Q: What does DFT (r2SCAN) give for AuCuAl2Se4 in I-4 (+2.25% [100]/[001] shear strain)?
A: The calculated smallest direct gap is 1.219 eV.

Task: estimate the PET-OMat-S+D3(BJ) (machine-learned potential) result for Cs2H2SeS in Pm.
Answer: ΔE_mix vs. P21/m CsHS and P21/m CsHSe 3.280 meV per atom

Q: What does DFT (LDA) give for ZrTa2AlC2 in P6_3mc?
A: The average DOS within approximately ±0.4 eV of the Fermi level is 0.305 states/eV per atom.

Q: What does PET-OMAD-S (machine-learned potential) give for BaLaTeS in C2/m?
A: The bulk modulus K is 49 GPa.

Task: estimate the hybrid DFT (HSE06) result for AgAl3 in Cmcm.
Answer: volume 16.8 A^3/atom

Task: estimate the DFT (PBEsol) result for ordered Hg0.2Zn0.8S0.8Te0.2 in R3m.
Answer: volume 22.0 A^3/atom

Task: estimate the MS-PBEl result for Nb3Au in Pm-3n.
Answer: volume 17.5 A^3/atom
As measured, it has a volume of 17.56 Å³/atom (diffraction).

Task: estimate the DFT (PBEsol) result for LaErIr2Al in C2 (remark: doubtful: a label or description may not fit the structure that was computed).
Answer: lattice parameter along the a axis 7.078 Å

Q: What does DFT (PBEsol) give for MgAu2Al in P4/mmm (remark: without LO-TO splitting)?
A: The ω_max(Γ) is 271 1/cm.

Task: estimate the rSCAN result for Nb6Mn4AgPd in I4/mmm.
Answer: average DOS within approximately ±0.4 eV of the Fermi level 0.647 states/eV per atom

Q: What does PET-OMat-S (machine-learned potential) give for CrCo2 in Immm?
A: The isotropic shear modulus μ (Hill approximation) is 118.2 GPa, the polycrystalline Young's modulus (Hill) is 295.5 GPa, the Hill-averaged Poisson ratio is 0.250, the aggregate compressional wave velocity VP is 6.346 km s⁻¹, the polycrystalline shear wave velocity is 3.663 km s⁻¹ and the θD from elastic constants is 549.9 K.

Task: estimate the DFT (r2SCAN) result for ordered Ba0.5Sr0.5Te in R3m.
Answer: lattice parameter along the a axis 4.764 Å, lattice parameter c 24.94 Å, theoretical density 4.878 g cm⁻³ and mean nearest-neighbor separation 3.402 Å

Q: What does r2SCAN+SOC give for ZrZnSn2 in P4/mmm?
A: The average DOS within approximately ±0.2 eV of the Fermi level is 0.503 states/eV per atom and the avg. Fermi velocity vF is 7.017 10⁵ m/s.

Q: What does hybrid DFT (HSE06) give for Ba2SrRuS6 in R-3 (remark: not the ground state; doubtful)?
A: The volume is 26.4 A^3/atom.

Q: What does EV93 give for ordered K1.5Rb0.5PdH2 in Amm2?
A: The average electron effective mass is 0.37 mₑ.

Task: estimate the DFT (LDA) result for Ru2Ag in P-6m2.
Answer: average DOS within approximately ±0.2 eV of the Fermi level 0.908 states/eV per atom, maximum site-projected spin moment 0.000 Bohr magnetons and spin polarisation near the Fermi level -2.83 %